| Compound | Symmetry | Functional | Result | lab value |
|---|---|---|---|---|
| calcium zirconium borate (CaZr(BO₃)₂) | R3̄ | AFQMC on the volume (with the RPA's size correction) | bulk modulus K calculated with AFQMC 118.7 GPa; V_AFQMC 11.27 Å^3/atom; volume correction ΔV/V from AFQMC -0.7 % | - |
| CaCN2 | R-3m | AFQMC on the volume (with the RPA's size correction) | bulk modulus K calculated with AFQMC 72.7 GPa; V_AFQMC 14.46 Å^3/atom; volume correction ΔV/V from AFQMC -0.1 % | volume 14.54 Å³/atom (diffraction) |
| cubic spinel zinc orthogermanate | - | AFQMC on the volume (with the RPA's size correction) | bulk modulus K calculated with AFQMC 197 GPa; V_AFQMC 10.41 Å^3/atom; volume correction ΔV/V from AFQMC 0.9 % | Zn2GeO4 (R-3): bulk modulus 117.8 GPa (powder, 295 K, synchrotron X-ray diffraction in a diamond anvil cell), volume 13.41 Å³/atom (diffraction) |
| LiGaAs₂O₇ | C2 | AFQMC on the volume (with the RPA's size correction) | bulk modulus K calculated with AFQMC 116.4 GPa; V_AFQMC 11.29 Å^3/atom; volume correction ΔV/V from AFQMC -0.1 % | - |
| CuGa₂AsS₂ | I4̄m2 | AFQMC on the volume (with the RPA's size correction) | bulk modulus K calculated with AFQMC 86.4 GPa; V_AFQMC 19.92 Å^3/atom; volume correction ΔV/V from AFQMC -0.3 % | - |
| double perovskite Ba₂YBiO₆ | Fm3̄m | AFQMC on the volume (with the RPA's size correction) | bulk modulus K calculated with AFQMC 135.4 GPa; V_AFQMC 15.74 Å^3/atom; volume correction ΔV/V from AFQMC -1.1 % | volume 15.73 Å³/atom (diffraction) |
| Sr₂AsF | Pmmn | AFQMC on the volume (with the RPA's size correction) | bulk modulus K calculated with AFQMC 46.8 GPa; V_AFQMC 26.60 Å^3/atom; volume correction ΔV/V from AFQMC -0.6 % | - |
| zinc metasilicate ilmenite | - | AFQMC on the volume (with the RPA's size correction) | bulk modulus K calculated with AFQMC 198 GPa; V_AFQMC 9.00 Å^3/atom; volume correction ΔV/V from AFQMC 0.4 % | bulk modulus 216 GPa (ilmenite, static compression XRD); ZnSiO3 (C2/c): volume 11.05 Å³/atom (diffraction) |
| Cu2AlBS4 | I-4 | AFQMC on the volume (with the RPA's size correction) | bulk modulus K calculated with AFQMC 96.4 GPa; V_AFQMC 16.19 Å^3/atom; volume correction ΔV/V from AFQMC 0.2 % | - |
| Bi(SO₄)F | C2/m | AFQMC on the volume (with the RPA's size correction and r²SCAN's curve) | bulk modulus K calculated with AFQMC 73.1 GPa; V_AFQMC 14.48 Å^3/atom | - |
| BaZnPF | P4/nmm | AFQMC on the volume (with the RPA's size correction) | bulk modulus K calculated with AFQMC 60.6 GPa; V_AFQMC 20.23 Å^3/atom; volume correction ΔV/V from AFQMC -0.6 % | volume 20.42 Å³/atom (293 K, diffraction) |
| Ga2TiO5 | Cmcm | AFQMC on the volume (with the RPA's size correction) | bulk modulus K calculated with AFQMC 178.1 GPa; V_AFQMC 11.04 Å^3/atom; volume correction ΔV/V from AFQMC -0.5 % | - |
| GaSiO₃ | P3̄1m | AFQMC on the volume (with the RPA's size correction and r²SCAN's curve) | bulk modulus K calculated with AFQMC 156.6 GPa; V_AFQMC 11.42 Å^3/atom | - |
| ilmenite-type ZnGeO3 | R-3 | AFQMC on the volume (with the RPA's size correction) | bulk modulus K calculated with AFQMC 180.2 GPa; V_AFQMC 9.88 Å^3/atom; volume correction ΔV/V from AFQMC 0.2 % | - |
| Ga₂GeS | I4̄2d | AFQMC on the volume (with the RPA's size correction) | bulk modulus K calculated with AFQMC 71.1 GPa; V_AFQMC 21.83 Å^3/atom; volume correction ΔV/V from AFQMC -1.1 % | - |